| Compound | Space group | Case | lab value | Method | Remark | Result |
|---|---|---|---|---|---|---|
| (110)-oriented orthorhombic Ba2 Bi1 In1 surface | Amm2 | 5.4 Å film | - | revPBE | - | N(E) within ~0.2 eV of EF 0.749 states/eV per atom |
| Zn3STe2 | Cm | (010) surface, 12.6 Å film | - | DFT (PBE) | - | avg. NN distance rNN 2.463 angstrom; slab thickness between the outermost nuclei 11.48 angstrom; shortest interatomic distance 2.310 angstrom |
| tetragonal As1 La1 Rh1 | I4₁md | silicon replacing arsenic (SiAs), 10% Si | - | r2SCAN meta-GGA | - | a 4.212 angstrom; c 14.88 angstrom; mean distance between the dopant and its 3 nearest neighbours 2.317 angstrom; volume change per atom -0.084 % |
| tetragonal Al2 Co1 Ni1 | P4/mmm | - | - | DFT (PBE) | - | N(E) within ~0.2 eV of EF 0.547 states/eV per atom; Fermi velocity averaged over the Fermi surface 3.891 10⁵ m/s |
| gallium antimonide | - | neutral antimony vacancy (VSb), 32-atom cell, Sb-rich | - | DFT-LDA | doubtful: it includes the strain energy of another functional's geometry | E_f 3.39 eV |
| orthorhombic Al3 As2 Sb1 | Imm2 | neutral antimony antisite on the arsenic site (SbAs), 30-atom cell, from the pure elements | - | MACE-MPA-0 (machine-learned potential) | - | E_f 0.77 eV |
| Cd2Mn3Te5 | R3m | (11-20) surface, 4.5 Å film | - | DFT (PBEsol) | not the ground state | specific surface energy 0.30 J m⁻² |
| (112̄0)-oriented alpha-sodium aluminate surface | - | 4.3 Å film | - | DFT (PBEsol) | - | specific surface energy 1.70 J m⁻² |
| (001)-oriented orthorhombic nickel monoboride surface | Cmcm | 6.0 Å film | - | DFT (PBEsol) | - | N(E) within ~0.2 eV of EF 0.340 states/eV per atom |
| trigonal C1 Hf1 N2 Ti2 | P3̄m1 | neutral hafnium vacancy (VHf), 24-atom cell | - | LAK | - | N(E) within ~0.4 eV of EF 0.192 states/eV per atom |
| trigonal Cd1 Se1 Te1 Zn1 | P3m1 | bismuth replacing cadmium (BiCd) (next to 4 Te), 1 in 8 | - | DFT (PBE) | doubtful: the moment doesn't fit the electron count, so bands are partly filled on this k-mesh | calculated widest DOS gap near the Fermi level EF 0.475 eV; calculated E_gap (HOMO-LUMO) 0.000 eV |
| rhombohedral C1 N1 Ti2 | R3̄m | manganese replacing titanium (MnTi), 1 in 14 | - | PET-OMat-S (machine-learned potential) | - | energy of substitution 2.89 eV |
| monoclinic Al3 Cu1 | C2/m | - | - | r2SCAN meta-GGA | - | N(E) within ~0.2 eV of EF 0.333 states/eV per atom; Fermi velocity averaged over the Fermi surface 11.46 10⁵ m/s |
| gallium nitride | - | neutral fluorine in an interstitial position (Fᵢ), 36-atom cell, N-rich | - | DFT-LDA | doubtful: it includes the strain energy of another functional's geometry | E_f 0.41 eV |
| (110)-oriented tetragonal C2 Ti1 V1 surface | P4/mmm | 6.3 Å film | - | r2SCAN meta-GGA | - | specific surface energy 1.44 J m⁻² |
| monoclinic ordered Sn₀.₂Ge₀.₄Si₀.₄ | Cm | aluminum replacing silicon (AlSi) (site 3 of 4), 1 in 12 | - | PET-OMat-S (machine-learned potential) | - | energy of substitution -0.13 eV |
| trigonal ordered Si₁.₅Ge₀.₅C | P3m1 | - | - | DFT-LDA | - | calculated band-gap energy 0.00 eV |
| orthorhombic Au1 Pt1 Sn8 | C222 | - | - | DFT (PBE) | without LO-TO splitting | highest phonon wavenumber at q = 0 (without LO–TO splitting) 135 1/cm |
| IrGe | Pnma | (001) surface, 12.5 Å film | - | DFT (PBEsol) | - | specific surface energy 1.72 J m⁻² |
| Mg2STe | P3m1 | (11-20) surface, 4.3 Å film | - | DFT (PBEsol) | - | specific surface energy 0.32 J m⁻² |
| triclinic Ge7 Si5 | P1 | arsenic replacing germanium (AsGe) (next to 3 Ge and 1 Si), 1 in 21 | - | r2SCAN meta-GGA | - | a 5.572 angstrom; b lattice parameter 6.814 angstrom; c 7.879 angstrom; mean distance between the dopant and its 4 nearest neighbours 2.484 angstrom; volume change per atom 0.037 % |
| trigonal ordered Cd₀.₅Zn₀.₅Te | P3m1 | - | - | PBE+D4 | - | E_f -0.38 eV/atom |
| rhombohedral Al5 As3 P1 Sb1 | R3m | - | - | DFT (PBE) | - | calculated widest DOS gap near the Fermi level EF 0.497 eV; calculated E_gap (HOMO-LUMO) 0.497 eV |
| β-tin | - | - | volume 27.06 Å³/atom (298 K, diffraction) | rSCAN | - | cell volume per atom 27.5 Å^3/atom |
| (0001)-oriented hexagonal close-packed palladium surface | - | 4.6 Å film | Pd (fcc, Fm-3m): mean surface energy 2.1 J/m² | PET-OMat-S (machine-learned potential) | - | specific surface energy 1.24 J m⁻² |
| monoclinic Ge1 Mg2 N4 Si1 | P2₁ | iron replacing silicon (FeSi), 1 in 4 | - | r2SCAN+rVV10 | - | total spin moment per cell 4 Bohr magnetons; maximum site-projected spin moment 3.225 Bohr magnetons |
| (010)-oriented orthorhombic Mo1 Nb1 W2 surface | Imm2 | 6.8 Å film | - | rev-vdW-DF2 | - | N(E) within ~0.2 eV of EF 0.996 states/eV per atom |
| cubic manganese selenide | Fm3̄m | - | band gap 2.5 eV (NaCl type) | DFT (PBEsol) | not the ground state | calculated band-gap energy 0.00 eV |
| trigonal Fe1 Ni1 Se2 | P3̄m1 | - | - | MACE-MPA-0 (machine-learned potential) | without LO-TO splitting | highest phonon wavenumber at q = 0 (without LO–TO splitting) 170 1/cm |
| tetragonal C1 Fe2 Li2 S1 | P4mm | neutral oxygen in an interstitial position (Oᵢ), 24-atom cell | - | DFT (PBE) | - | N(E) within ~0.4 eV of EF 0.487 states/eV per atom |
| (112̄0)-oriented trigonal ordered Mg₀.₅Zn₀.₅Te surface | P3m1 | 6.6 Å film | - | WC | - | valence band maximum below the vacuum level 5.62 eV |
| (110)-oriented tetragonal Cr1 Hf1 N2 W2 surface | P4mm | 4.3 Å film | - | DFT-LDA | doubtful | specific surface energy 2.42 J m⁻² |